C12H13F3N2O5 (P1): calculated and measured properties

### Volume
| source | value | notes |
|---|---|---|
| r2SCAN+rVV10 | 9.02 Å³/atom | calculated |
| experiment | 9.79 Å³/atom | 293 K, diffraction |